According to GGA-PBEsol, Zr4V5 (I4/mmm) (spins ferromagnetic) has a volume per atom of 16.9 A^3/atom. At the GGA-PBEsol level, Sr4WSnO8 (P4/mmm, tetragonal) shows a volume per atom of 14.3 A^3/atom. According to MEAM (force field), VPd2 (Immm, orthorhombic) (-2% biaxial strain in the (010) plane) has a volume per atom of 14.3 A^3/atom. As measured, unstrained VPd2 (Immm) has a volume of 14.18 Å³/atom (diffraction). According to SevenNet-0 (machine-learned potential), ScPb2TaO6 (P4/mbm) (-2% uniaxial strain along [100]) has a volume per atom of 13.6 A^3/atom. At the rVV10 level, C5FeO5 (C2/c, monoclinic) shows a volume per atom of 15.2 A^3/atom. Measurements on it find a volume of 16.01 Å³/atom (diffraction). At the SevenNet-l3i5 (machine-learned potential) level, TiNbC (R3m, rhombohedral) shows a volume per atom of 13.8 A^3/atom. According to PET-MAD-S 1.6 (machine-learned potential), Ra2SH2 (I4/mmm, tetragonal) has a volume per atom of 25.5 A^3/atom. At the r²SCAN level, Mg4Zn3O7 (R3m, rhombohedral) (-3% biaxial strain in the (11-20) plane) shows a volume per atom of 9.1 A^3/atom.